| compound | space group | case | theory | remark | result | measured |
|---|---|---|---|---|---|---|
| InNiLa2Mg | P4/mmm | +1.5% [110]/[001] shear strain | r2SCAN+SOC | - | density of states within about 0.2 eV of the Fermi energy 0.781 states/eV per atom; energy relative to the unstrained structure 0.450 meV per atom; τ 0.338 GPa | - |
| In8CuAuNi2 | P422 | - | PET-OMat-S (machine-learned potential) | - | elastic tensor component C44 6.88 GPa; polycrystalline Poisson's ratio ν (Hill average) 0.405 | - |
| Zn3GeO | Pm-3m | - | r2SCAN meta-GGA | - | mass per unit volume 6.576 g/cc; mean nearest-neighbor separation 2.252 Å; unit cell dimension a 4.158 Å; mean Zn-site bond distance (CN = 2) 2.079 Å | - |
| ordered Ga0.25Al0.75P0.5Sb0.5 | Cm | +3% (001) biaxial strain, out-of-plane dimension fixed | r2SCAN meta-GGA | - | energy relative to the unstrained structure 21.39 meV per atom; average of the two in-plane principal stresses (tension taken as positive) 4.348 GPa | - |
| Li2CN2 | I4/mmm | (001)-plane biaxial strain: +1% | r2SCAN meta-GGA | - | calculated min. direct gap 4.040 eV | - |
| Al3NiCuIrSc3 | P-62m | - | r2SCAN meta-GGA | - | average volume per atom 16.8 A^3/atom | - |
| IrW2Ta2 | I4/mmm | - | DFT (PBEsol) | - | average volume per atom 16.1 A^3/atom | - |
| Al2Co8MoNb | P3m1 | - | r2SCAN meta-GGA | doubtful | formation enthalpy -0.11 eV/atom | - |
| C10H7N3 | P-1 | (010)-plane biaxial strain: +2.4% | HSE06+D3(BJ) | - | calculated min. direct gap 3.193 eV | - |
| Ru3Ir2Si5 | C2/m | on the lattice of Co3Ir2Si5 | DFT (PBEsol) | - | calculated Eg 0.00 eV | - |
| In2Cu2Pd | R-3m | - | HSE06 hybrid DFT | - | formation enthalpy -0.27 eV/atom | - |
| HfV3Mg2C2 | P3m1 | - | PET-OMat-S (machine-learned potential) | - | G_Hill 52.98 GPa; polycrystalline Young's modulus (Hill) 135.1 GPa; elastic tensor component C11 194.8 GPa; elastic tensor component C12 59.51 GPa; elastic tensor component C13 59.50 GPa; elastic tensor component C33 157.0 GPa | - |
| AlZr3N | Cmcm | (010)-plane biaxial strain: +1.6% | r2SCAN+D3(BJ)-ATM | - | density of states within about 0.2 eV of the Fermi energy 0.514 states/eV per atom | - |
| 1T-TiSe2 | - | +1.5% [1-100] uniaxial strain | vdW-DF | - | density of states within about 0.2 eV of the Fermi energy 0.270 states/eV per atom; average band velocity magnitude at EF 2.550 10⁵ m/s; energy relative to the unstrained structure 1.590 meV per atom; stress along the uniaxial loading direction (positive for tension) 1.386 GPa | - |
| Bi2ScHf3As2 | P3m1 | - | DFT (PBEsol) | - | formation enthalpy -0.77 eV/atom | - |
| SnO | Pmn21 | (100)-plane biaxial strain: -0.5% | HSE06+D3(BJ) | - | average volume per atom 17.9 A^3/atom | unstrained SnO (P4/nmm): volume = 17.48 Å³/atom (diffraction) |